When KScZr2O6 (I-42m) (under an applied pressure of 4.5 GPa) is calculated with LDA, the volume per atom is 12 Å³ per atom.
Experimentally, unstrained WO3 (P4/ncc) has a volume of 13.74 Å³/atom (diffraction). When tetragonal WO3 (P4/ncc) (-1.5% biaxial strain in the (100) plane) is calculated with PBE, the volume per atom is 14 Å³ per atom.
In experiments on unstrained TiSi2 (Fddd), the volume is 14.14 Å³/atom (diffraction). When C54 TiSi2 (Fddd) (+1.2% uniaxial strain along [010]) is calculated with PBE, the volume per atom is 14 Å³ per atom.
When SnSiC2 (P-4m2) is calculated with MACE-MPA-0 (machine-learned potential), the volume per atom is 13 Å³ per atom.
When CdTe (F-43m) at ambient pressure is measured, the volume is 34.01 Å³/atom (diffraction). When wurtzite CdTe (P63mc) (under an applied pressure of 1.5 GPa) is calculated with PET-OMat-S (machine-learned potential), the volume per atom is 35 Å³ per atom.
When Sr2HfTiO6 (P4/mmm) is calculated with PBE, the volume per atom is 13 Å³ per atom.
When MoCo2 (P63/mmc) is calculated with PBEsol, the volume per atom is 12 Å³ per atom.
When Hf2SnTiO8 (I-42m) is calculated with PBEsol, the volume per atom is 11 Å³ per atom.
Experiment gives unstrained LaFe3B4O12 (R32) a volume of 10.09 Å³/atom (diffraction). When huntite-type LaFe3B4O12 (+0.75% biaxial strain parallel to (0001)) is calculated with r2SCAN (remark: not the ground state), the volume per atom is 10 Å³ per atom.
We ran PBE on Ruddlesden-Popper Sr2ZrO4 (under an applied pressure of 8 GPa) and found that its volume per atom is 15 Å³ per atom.
When RbFeF3 (Pm-3m) is calculated with PET-OMat-S (machine-learned potential) (remark: not the ground state), the volume per atom is 15 Å³ per atom.
When HfMoN2 (P-3m1) is calculated with PBE, the volume per atom is 11 Å³ per atom.